Calculated properties

Compound  Symmetry  System  Functional  Result  measured
TiCdN2  No. 166  -0.8% biaxial strain parallel to (0001)  DFT (PBEsol)  unit-cell parameter a 3.075 Å; length of lattice vector c 16.18 Å; density 7.079 g cm⁻³; mean nearest-neighbour distance 2.159 Å; d_min(N–first shell) 2.079 Å; distance from N to its farthest first-shell neighbor 2.079 Å  -
AlInO3  No. 8  +0.8% biaxial strain parallel to (010)  DFT (PBEsol)  unit-cell parameter a 12.13 Å; unit-cell parameter b 3.124 Å; length of lattice vector c 5.963 Å; density 5.609 g cm⁻³; mean nearest-neighbour distance 1.905 Å; d_min(Al–first shell) 1.786 Å  -
Zn6S5Te  No. 8  -  DFT (PBE)  unit-cell parameter a 20.46 Å; unit-cell parameter b 3.944 Å; length of lattice vector c 6.821 Å; density 4.352 g cm⁻³; mean nearest-neighbour distance 2.378 Å; lattice parameter β (conventional cell) 109.4 degrees  -
PbP  Fm-3m  at 4 GPa  DFT (PBEsol)  unit-cell parameter a 5.617 Å; density 8.925 g cm⁻³; mean nearest-neighbour distance 2.809 Å; ⟨d_NN⟩ (P site, 6-fold coordination) 2.809 Å  -
B6N5P  P-6m2  -  r2SCAN+D3(BJ)  unit-cell parameter a 2.645 Å; length of lattice vector c 20.05 Å; density 2.268 g cm⁻³; mean nearest-neighbour distance 1.527 Å  -
FeAsCl  Pmn21  at 7.5 GPa  DFT (PBEsol)  unit-cell parameter a 3.328 Å; unit-cell parameter b 5.616 Å; length of lattice vector c 4.713 Å; density 6.266 g cm⁻³; mean nearest-neighbour distance 2.217 Å; d_min(Cl–first shell) 2.221 Å  -
NbVO4  No. 65  -  DFT (PBE)  unit-cell parameter a 6.624 Å; unit-cell parameter b 6.730 Å; length of lattice vector c 3.002 Å; density 5.157 g cm⁻³; mean nearest-neighbour distance 2.000 Å  -
Sn2NiCu2Ag3  No. 38  -2.25% biaxial strain parallel to (010)  DFT (PBEsol)  unit-cell parameter a 4.347 Å; unit-cell parameter b 5.845 Å; length of lattice vector c 9.874 Å; density 9.885 g cm⁻³; mean nearest-neighbour distance 2.681 Å; d_min(Cu–first shell) 2.628 Å  -
cubic perovskite ZrSrO3  -  -  DFT (PBEsol)  unit-cell parameter a 4.134 Å; density 5.333 g cm⁻³; mean nearest-neighbour distance 2.238 Å; shortest interatomic distance involving Zr 2.067 Å  a = 4.154 Å (cubic perovskite), density = 5.48 g/cm³ (cubic, theoretical density)
In6WO12  R-3  -0.75% biaxial strain in the (0001) plane  DFT (PBEsol)  unit-cell parameter a 9.429 Å; length of lattice vector c 8.999 Å; density 7.655 g cm⁻³; mean nearest-neighbour distance 2.012 Å; d_min(W–first shell) 1.930 Å; distance from W to its farthest first-shell neighbor 1.930 Å  unstrained In6WO12 (R-3): a = 9.494, c = 8.952 Å
Cs2RbNi3F9  P63/mmc  -  PBE+U  unit-cell parameter a 6.063 Å; length of lattice vector c 14.62 Å  -
V2WMoS8  Pmm2  -  PBE+D3(BJ)  unit-cell parameter a 3.144 Å; unit-cell parameter b 11.79 Å; length of lattice vector c 5.451 Å; density 5.243 g cm⁻³; mean nearest-neighbour distance 2.354 Å; d_min(Mo–first shell) 2.385 Å  -
SnSb2Te4  -  two-dimensional crystal  DFT (LDA)  unit-cell parameter a 4.268 Å; mean nearest-neighbour distance 3.024 Å; vertical distance between the top and bottom atoms 10.96 Å  -
Sb2Te  Cmce  at 6 GPa  DFT (PBEsol)  unit-cell parameter a 4.271 Å; unit-cell parameter b 13.10 Å; length of lattice vector c 11.26 Å; density 7.825 g cm⁻³; mean nearest-neighbour distance 2.855 Å; ⟨d_NN⟩ (Te site, 5-fold coordination) 3.040 Å  -
β-V2N  P-31m  -1% uniaxial strain along [11-20]  DFT (PBEsol)  unit-cell parameter a 4.863 Å; length of lattice vector c 4.524 Å; density 6.271 g cm⁻³; mean nearest-neighbour distance 1.970 Å; d_min(N–first shell) 1.967 Å; distance from N to its farthest first-shell neighbor 1.979 Å  unstrained V2N (P-31m): density = 5.99 g/cm³ (specific gravity); unstrained V2N (β, hexagonal ε-Fe2N type, P-31m): a = 4.91, c = 4.541 Å (at nitrogen-rich phase boundary)
PbAg2O2  No. 15  ε_[100] = -2%, uniaxial  DFT (PBE)  unit-cell parameter a 8.622 Å; unit-cell parameter b 9.181 Å; length of lattice vector c 6.196 Å; density 8.132 g cm⁻³; mean nearest-neighbour distance 2.137 Å; d_min(Pb–first shell) 2.273 Å  PbAg2O2 (C2/c): b = 8.704 Å (crystal structure refinement, on the paper's own axes)